Simulation summary

According to r2SCAN, Al₆Co₂Cu₃Ni (Pm) has an average volume per atom of 12.1 Å³/atom.

According to PBEsol, Co₅Mo₂Rh (Amm2) has an average volume per atom of 11.6 Å³/atom.

According to PET-OMat-S (machine-learned potential), α-N₃Rb has an average volume per atom of 19.7 Å³/atom.

According to SevenNet-l3i5+D3(BJ) (machine-learned potential), La2PbI2 (P-3m1) has an average volume per atom of 38.2 Å³/atom.

According to HSE06, Hf₂N₂O (I4/mmm) has an average volume per atom of 17.1 Å³/atom.

At the r2SCAN+rVV10 level, Y5NiAu4 (P4/mmm) shows an average volume per atom of 22.0 Å³/atom.

According to r2SCAN, RhSn₄ (I4₁/acd) has an average volume per atom of 23.3 Å³/atom.

At the r2SCAN level, NbNi₄Pt (F-43m) shows an average volume per atom of 12.1 Å³/atom.

At the PBEsol level, Ag₂W₃ (C2/m) shows an average volume per atom of 15.9 Å³/atom.

According to PET-OMat-S (machine-learned potential), Nb6Mn7 (R-3m) has an average volume per atom of 14.3 Å³/atom.

According to PET-OMat-S+D3(BJ) (machine-learned potential), K₂MgSnTe₄ (I-42m) has an average volume per atom of 32.9 Å³/atom.

According to r2SCAN, Ag₂BaGeSSe₃ (Cm) has an average volume per atom of 26.1 Å³/atom.

At the PET-OMat-S (machine-learned potential) level, In₃Sn₄Ti₄Tl (Cm) shows an average volume per atom of 21.4 Å³/atom.

At the PBEsol level, GeSc₂Te₄ (I-4m2) shows an average volume per atom of 27.8 Å³/atom.

At the PET-OMat-S (machine-learned potential) level, Br₂ClHRb₄ (P2/m) shows an average volume per atom of 38.4 Å³/atom.

According to r2SCAN, NiRu₃Sc₂ (R-3m) has an average volume per atom of 15.5 Å³/atom.

At the HSE06 level, BaF₁₂Mg₂Pb₃ (Amm2) shows an average volume per atom of 14.2 Å³/atom.

At the HSE06 level, CaTiIrGa (F-43m) shows an average volume per atom of 16.5 Å³/atom.

At the MACE-MPA-0 (machine-learned potential) level, HfIrMoZr (F-43m) shows an average volume per atom of 17.8 Å³/atom.

According to N12, AgCu₂Pd₃Ta₂ (I4/mmm) has an average volume per atom of 14.9 Å³/atom.

At the PBEsol level, eta-AuSn₄ (Ccce) shows an average volume per atom of 24.8 Å³/atom. When AuSn4 (Aea2) is measured, the volume is 24.84 Å³/atom (diffraction).

At the r2SCAN level, Mn₅P₈Sc₄Ti₆Zr (Cmm2) (remark: doubtful) shows an average volume per atom of 15.3 Å³/atom.

At the Stillinger-Weber (force field) level, ZnCd4SeSTe3 (Cm) shows an average volume per atom of 29.4 Å³/atom.

According to PBEsol, Ru4Pt (P63/mmc) has an average volume per atom of 13.7 Å³/atom.